| compound | symmetry | system | functional | remark | result | lab value |
|---|---|---|---|---|---|---|
| Li4RuCo3O8 | R-3m | - | DFT-PBE | - | formation energy per atom -1.4 eV/atom | - |
| chalcopyrite InLiS$_{2}$ | - | - | DFT-PBEsol | - | elastic stiffness c13 34.29 GPa; elastic stiffness c33 57.42 GPa; elastic stiffness c44 23.73 GPa; Poisson's ratio (Hill) 0.321; isotropic aggregate V$_{P}$ 4.186 km/s; polycrystalline shear wave velocity 2.151 km/s | - |
| VTaN$_{2}$ | P-6m2, #187 | (10-10)-plane biaxial strain: -1.2% | PET-MAD-S 1.6 (machine-learned potential) | - | strain-induced change in total energy 6.525 meV/atom; direction-averaged in-plane stress σ$_{ip}$ (positive for tension) -8.966 GPa | - |
| ZnLa | Pm-3m, #221 | at the lattice parameters of YZn | SevenNet-0 (machine-learned potential) | - | B$_{0}$ 76 GPa | - |
| MoPBr | P-6m2, #187 | P = 1.5 GPa | r2SCAN+rVV10 | - | computed energy gap 0.0 eV | - |
| Cd$_{3}$S$_{2}$Se | P3m1, #156 | (0001)-plane biaxial strain: -0.75% | DFT-PBE | - | effective mass of electrons 0.10 m_0 | - |
| Cs$_{2}$SiSe$_{3}$ | C2/m, #12 | shear strain of +5.4% between the [001] and [010] directions | SevenNet-l3i5 (machine-learned potential) | - | strain-induced change in total energy 0.390 meV/atom; shearing stress (τ) 0.057 GPa | - |
| PbGeZrTiO$_{6}$ | Pmm2, #25 | at the lattice parameters of SnPbZrTiO$_{6}$ | DFT-PBE | - | effective mass of electrons 0.42 m_0 | - |
| Sn$_{4}$S$_{7}$Se | Pm, #6 | ε_[100] = +3%, uniaxial | HSE06@PBE | - | computed minimum direct energy gap 1.664 eV | - |
| RuCu9Al2 | P-3m1 | at 7.5 GPa | DFT-r2SCAN | - | ΔV/V -4.045 % | - |
| ZnPbSSe | P4/mmm, #123 | - | MACE-MPA-0 (machine-learned potential) | - | B$_{0}$ 57 GPa | - |
| Co$_{3}$Nb | Pm-3m, #221 | at the lattice parameters of NbRu$_{3}$ | LDA (VWN) | - | computed energy gap 0.0 eV | - |
| rock-salt VN | Fm-3m | - | DFT-PBE | - | density of states N(E) averaged over approximately E$_{F}$ ± 0.2 eV 0.874 states/eV per atom; avg. Fermi velocity v$_{F}$ 4.254 10⁵ m/s; shear modulus (VRH average) 158.0 GPa; E$_{VRH}$ 406.2 GPa; elastic stiffness c11 617.3 GPa; elastic stiffness c12 165.0 GPa | shear modulus = 159 GPa (isotropic average), Young's modulus = 380 GPa (cubic, 298 K); VN (Fm-3m): C11 = 533 GPa (film, line-focus acoustic microscopy), C12 = 135 GPa (film, line-focus acoustic microscopy) |
| GaIn$_{3}$P$_{2}$As$_{2}$ | Pmm2, #25 | - | GW (G₀W₀@PBE) | - | computed energy gap 0.7 eV | - |
| CsRbLi4Br6 | C2/m | - | PET-OMAD-S (machine-learned potential) | - | B$_{0}$ 20 GPa | - |
| NiAs$_{2}$ | Pa-3, #205 | at the lattice parameters of PtAs$_{2}$ | DFT-PBE | - | Poisson's ratio (Hill) 0.214; isotropic aggregate V$_{P}$ 4.179 km/s; polycrystalline shear wave velocity 2.520 km/s; Debye characteristic temperature from elastic data 313.4 K | - |
| Pb$_{3}$STe$_{2}$ | P-3m1, #164 | - | DFT-PBE | - | atomic volume 32 Å³/atom | - |
| ZrMnO$_{3}$ | R-3, #148 | ε_[1-100] = +0.8%, uniaxial | DFT-PBE | - | largest local spin magnetic moment μ$_{spin}$ 4.404 μB | - |
| 4H-Ge | P6$_{3}$/mmc, #194 | (0001)-plane biaxial strain: +1.5% | DFT-PBE | - | atomic volume 25 Å³/atom | unstrained Ge (Fd-3m): volume = 22.63 Å³/atom (298 K, diffraction) |
| AlY$_{3}$O$_{6}$ | Cm, #8 | - | MACE-MPA-0+D3(BJ) (machine-learned potential) | without LO-TO splitting | maximum zone-center phonon frequency (no LO-TO splitting) 755 cm⁻¹ | - |
| VBiBr$_{6}$ | - | 2D slab, +3% uniaxial strain along the shortest lattice vector | DFT-r2SCAN | - | E$_{vac}$ − E$_{VBM}$ 6.6 eV | - |
| HfSSe | Pm, #6 | (001)-plane biaxial strain: -1.5% | PBE+D3(BJ) | - | strain-induced change in total energy 5.303 meV/atom; direction-averaged in-plane stress σ$_{ip}$ (positive for tension) -2.451 GPa | - |
| cubic NaTaO3 | Pm-3m | -3% uniaxial strain along [001] | DFT-PBE | - | strain-induced change in total energy 17.06 meV/atom; longitudinal stress in uniaxial tension (+) or compression (−) -14.94 GPa | - |
| ZnCr2O2Se2 | Cm | spins ferromagnetic | PBE0 | - | net magnetic moment μ 0.9 μB per atom | - |
| NiCo$_{2}$RuSi$_{8}$ | Pmmm, #47 | - | DFT-PBE | doubtful: it includes the strain energy of another functional's geometry | formation energy per atom -0.3 eV/atom | - |
| Sr2Ti2Sb2OF2 | I4/mmm | +1.5% biaxial strain in the (001) plane, other dimensions held | rev-vdW-DF2+U | - | computed energy gap 0.0 eV | - |
| SnZrBa$_{2}$O$_{6}$ | P4/mmm, #123 | - | WC | - | computed minimum direct energy gap 2.277 eV | BaZr0.5Sn0.5O3 (alloy, Pm-3m): band gap = 4.2 eV (UV-vis diffuse reflectance at room temperature) |
| IrWO$_{6}$ | P4/mmm, #123 | ε_[001] = +1.2%, uniaxial | DFT-PBE | - | density of states N(E) averaged over approximately E$_{F}$ ± 0.2 eV 0.396 states/eV per atom | - |
| Sr2MgWO6 | I4/m | +2% biaxial strain in the (001) plane | DFT-r2SCAN | - | computed energy gap 3.4 eV | unstrained Sr2MgWO6 (I4/m): optical gap = 3.6 eV (onset of absorption, approximate) |
| YSc$_{4}$N$_{5}$ | C2/m, #12 | - | PET-MAD-S 1.6 (machine-learned potential) | without LO-TO splitting | maximum zone-center phonon frequency (no LO-TO splitting) 618 cm⁻¹ | - |
| Sr3Ru2O7 | I4/mmm | -2.25% uniaxial strain along [110] | DFT-PBE | - | density of states N(E) averaged over approximately E$_{F}$ ± 0.4 eV 0.417 states/eV per atom; DOS spin polarization near E$_{F}$ -24.12 %; largest local spin magnetic moment μ$_{spin}$ 1.314 μB; strain-induced change in total energy 3.916 meV/atom; longitudinal stress in uniaxial tension (+) or compression (−) -3.664 GPa | - |
| GeSi$_{3}$ | Cmcm, #63 | - | HSE06@PBE | - | computed energy gap 1.0 eV | - |